Computed values

Formula & Symmetry & System & Theory & Result & experiment \\
\hline
trigonal Zr$_4$S$_2$Se$_3$Te$_3$ & P3m1 & - & rVV10 & cell parameter a 3.787 angstrom; c-axis lattice parameter 26.36 angstrom & - \\
monoclinic niobium molybdenum selenide (NbMoSe$_4$) & Cm & - & PBE+D3(BJ) & cell parameter a 12.49 angstrom; unit cell dimension b 3.358 angstrom; c-axis lattice parameter 5.822 angstrom & - \\
famatinite Cu$_3$SbS$_4$ & I$\bar{4}$2m & Pt$_\text{Cu}$ (site 1 of 2), 1 in 12 & DFT-r2SCAN & cell parameter a 5.369 angstrom; c-axis lattice parameter 10.86 angstrom; mean distance between the dopant and its 4 nearest neighbours 2.330 angstrom; ΔV/V (per-atom volumes) 1.094 % & - \\
trigonal vanadium molybdenum nitride (VMoN$_2$) & P$\bar{3}$m1 & O$_\text{N}$, 1 in 18 & DFT-PBEsol & cell parameter a 2.780 angstrom; c-axis lattice parameter 5.454 angstrom; mean distance between the dopant and its 6 nearest neighbours 2.166 angstrom; ΔV/V (per-atom volumes) 0.193 % & - \\
Ga2Al2P3As & Cm & - & DFT-PBE & cell parameter a 13.04 angstrom; unit cell dimension b 3.934 angstrom; c-axis lattice parameter 6.814 angstrom; ρ 3.484 g/cc; average nearest-neighbor distance ⟨d$_{NN}$⟩ 2.395 angstrom; β angle of the conventional unit cell 100.0 degrees & - \\
tetragonal Na$_4$BaS$_2$I$_2$ & P4/mmm & - & DFT-PBEsol & cell parameter a 5.095 angstrom; c-axis lattice parameter 11.66 angstrom & - \\
Ta2NbN3 & P-62m & - & DFT-PBEsol & cell parameter a 5.187 angstrom; c-axis lattice parameter 5.793 angstrom; ρ 12.22 g/cc; average nearest-neighbor distance ⟨d$_{NN}$⟩ 2.075 angstrom; average bond length from Ta to its 3 closest atoms 2.092 angstrom & - \\
rhombohedral ordered GaAs$_{0.5}$Sb$_{0.5}$ & R3m & - & DFT-PBEsol & cell parameter a 4.171 angstrom; c-axis lattice parameter 40.84 angstrom & - \\
anhydrite-type NaO$_4$Cl & - & - & DFT-PBEsol & cell parameter a 7.086 angstrom; unit cell dimension b 6.425 angstrom; c-axis lattice parameter 7.107 angstrom & a = 7.085, b = 6.526, c = 7.048 Å (diffraction, on the paper's own axes) \\
tetragonal HfZrSi$_2$O$_8$ & I$\bar{4}$ & - & DFT-PBE & cell parameter a 4.763 angstrom; c-axis lattice parameter 10.60 angstrom & - \\
HfTi3O8 & Cm & N substituting for O (site 2 of 8), 12.5% N & DFT-PBEsol & cell parameter a 12.72 angstrom; unit cell dimension b 3.838 angstrom; c-axis lattice parameter 8.827 angstrom; mean distance between the dopant and its 2 nearest neighbours 1.924 angstrom; ΔV/V (per-atom volumes) 1.544 % & - \\
trigonal indium gallium aluminum nitride (In$_2$GaAl$_3$N$_6$) & P3m1 & Si$_\text{N}$ (site 6 of 6), 1 in 18 & DFT-r2SCAN & cell parameter a 3.299 angstrom; c-axis lattice parameter 16.26 angstrom; mean distance between the dopant and its 4 nearest neighbours 2.400 angstrom; ΔV/V (per-atom volumes) 4.466 % & - \\